Calculated properties

| Compound | Space group | Case | Method | Remark | Result | experimental value |
|---|---|---|---|---|---|---|
| cubic yttrium antimonide (YSb) | Pm3̄m | on the lattice of LaSb | HSE06 | - | calculated bandgap 0.00 eV | - |
| monoclinic CaAu₂GeS₂Se₂ | C2 | +2.4% biaxial strain in the (100) plane, other dimensions held | PBE0 | - | calculated bandgap 2.62 eV | - |
| cubic niobium mononitride | - | - | r2SCAN | doubtful | bulk modulus 325 GPa | bulk modulus 319 GPa (on a polycrystal) |
| trigonal Nb₁₀Sn₇ | P3̄1m | - | PBEsol | without LO-TO splitting | highest Γ-point phonon frequency 263 cm-1 | - |
| RbCoGaF6 | P-31c | - | r2SCAN | - | largest single-site spin moment (m_max) 2.692 μ_B; relative energy vs. P312 ordering -0.032 meV/atom | - |
| SnSSe | P63mc | +1% biaxial strain in the (0001) plane | rev-vdW-DF2 | - | lowest zone-center optical phonon frequency (negative if imaginary) 23.59 cm-1 | - |
| trigonal Ti₉Al₃C₂N | P3̄m1 | -2.4% biaxial strain in the (10-10) plane | r2SCAN | - | V/N 13.9 Å^3/atom | - |
| triclinic NiAg₂Cu₂Ir₂ | P1 | Cm order with 82% unlike pairs | PBEsol | - | V/N 13.5 Å^3/atom | - |
| LaIrAs | I41md | -4.5% uniaxial strain along [100] | r2SCAN | doubtful: the average over energy may be far from the value at the Fermi level itself, and can even change the other way | electronic DOS in a window of about ±0.2 eV centered on the Fermi energy 0.515 states/eV per atom | - |
| ZrTi3Ge2 | Fmm2 | +1.6% uniaxial strain along [100] | r2SCAN | - | electronic DOS in a window of about ±0.2 eV centered on the Fermi energy 0.545 states/eV per atom; strain energy per atom 2.895 meV/atom; uniaxial stress (+ tensile, − compressive) 3.263 GPa | - |
| Mg2Zr4CN | P-3m1 | - | LDA | - | calculated bandgap 0.00 eV | - |
| trigonal ordered Hf₁.₅Zr₀.₅BiAs | P3m1 | - | PET-OMAD-S (machine-learned potential) | - | formation energy -0.73 eV/atom | - |
| Cs2PdTeO6 | P-3m1 | - | HSE06 | - | V/N 19.6 Å^3/atom | - |
| tetragonal Fe₈GaN₄ | I4/m | - | HSE06 | - | calculated bandgap 0.00 eV | - |
| orthorhombic lanthanum cuprate (La₂CuO₄) | Cmce | +1% biaxial strain in the (001) plane | PBEsol | - | V/N 13.4 Å^3/atom | unstrained La2CuO4 (Cmce): volume 13.63 Å³/atom (diffraction) |
| tetragonal TiAu₄Zn₃ | I4/mmm | - | r2SCAN | doubtful: it includes the strain energy of another functional's geometry | formation energy -0.26 eV/atom | - |
| tetragonal FeAgO₄ | I4̄ | +0.8% biaxial strain in the (100) plane | r2SCAN | - | net magnetization 0.18 μB/atom | - |
| tetragonal FeCo₂Ni₉ | P4/mmm | at 4 GPa | LDA+SOC | - | electronic DOS in a window of about ±0.4 eV centered on the Fermi energy 1.330 states/eV per atom; largest single-site spin moment (m_max) 2.673 μ_B; maximum absolute site-resolved orbital moment m_orb 0.100 μ_B | - |
| orthorhombic PbZn₃SSe₃ | Pmm2 | +1% uniaxial strain along [010] | GLLB-SC | - | conduction-band effective mass 0.30 m_e | - |
| trigonal Ba₃Fe₂GeO₉ | P3̄m1 | - | PBEsol | - | V/N 11.9 Å^3/atom | - |
| CdHg3S4 | Amm2 | - | PET-OMAD-S (machine-learned potential) | - | relative energy vs. I4̄2m ordering -0.403 meV/atom | - |
| orthorhombic RbLi₂BrCl₂ | Immm | +0.8% uniaxial strain along [010] | TASK | - | conduction-band effective mass 0.46 m_e | - |
| hexagonal CuNiS₂ | P6₃/mmc | - | WC | - | electronic DOS in a window of about ±0.2 eV centered on the Fermi energy 0.604 states/eV per atom | - |
| Cr2HgN | Pmmn | on the lattice of Cr2AuN | r2SCAN | - | electronic DOS in a window of about ±0.2 eV centered on the Fermi energy 0.714 states/eV per atom; electron spin polarization in an energy window around EF 53.92 %; largest single-site spin moment (m_max) 2.583 μ_B | - |